Calculations on orthorhombic TiZr2TaN2 (Amm2, no. 38) with r²SCAN yield a mean atomic volume of 14.4 Å^3/atom.

Calculations on orthorhombic HgPd2Pt2 (Immm, no. 71) with HSE06 yield a mean atomic volume of 16.0 Å^3/atom.

Calculations on monoclinic Ga2AgCuO4 (P2/m, no. 10) with PET-OMAD-S (machine-learned potential) yield a mean atomic volume of 11.4 Å^3/atom.

Calculations on monoclinic TlNa2KBrCl3 (Pm, no. 6) (+1.5% isotropic strain within the (001) plane) with r²SCAN yield a mean atomic volume of 28.4 Å^3/atom.

Calculations on orthorhombic Rb4CsI4Cl (Immm, no. 71) with PBEsol yield a mean atomic volume of 46.9 Å^3/atom.

With WC, we obtain for Sn3PtO8 (Immm) a mean atomic volume of 12.1 Å^3/atom.

With HSE06+D3, we obtain for tetragonal tetrabromosilane (I-42m, no. 121) (at a pressure of 2 GPa) a mean atomic volume of 29.9 Å^3/atom. Measurements on SiBr4 (P21/c) at ambient pressure find a volume of 33.91 Å³/atom (147 K, diffraction).

Calculations on monoclinic Al3InP2Sb2 (Cm, no. 8) with SCAN+rVV10 yield a mean atomic volume of 25.6 Å^3/atom.

With r²SCAN, we obtain for zinc-blende magnesium selenide (+2.25% isotropic strain within the (111) plane) a mean atomic volume of 26.9 Å^3/atom.

With PBEsol, we obtain for Mg2ZnTe3 (P-3m1) a mean atomic volume of 24.8 Å^3/atom.

Calculations on triclinic Be2Cs2Br3Cl3 (P1, no. 1) with r²SCAN yield a mean atomic volume of 31.9 Å^3/atom.

With r2SCAN+rVV10, we obtain for monoclinic ZnTi2Cl4 (C2/m, no. 12) (at a pressure of 2 GPa) a mean atomic volume of 21.4 Å^3/atom.